Simulation summary

hcp Ru [P63/mmc], +3% uniaxial strain along [0001] by LDA → cell volume per atom 13 Å3/atom; vs measured: unstrained Ru (P63/mmc): volume 13.57 Å³/atom (diffraction)
In3Al2GaSb6 [No. 157], +1.5% biaxial strain in the (0001) plane by PBE0-1/3 → cell volume per atom 32 Å3/atom